In experiments on Sr2MnGe2OS6 (P-421m), the band gap is 3.51 eV (optical). Within HISS, Sr2MnGe2OS6 (space group P-421m) (spins ferromagnetic) is found to have a theoretical band-gap energy of 3.71 eV.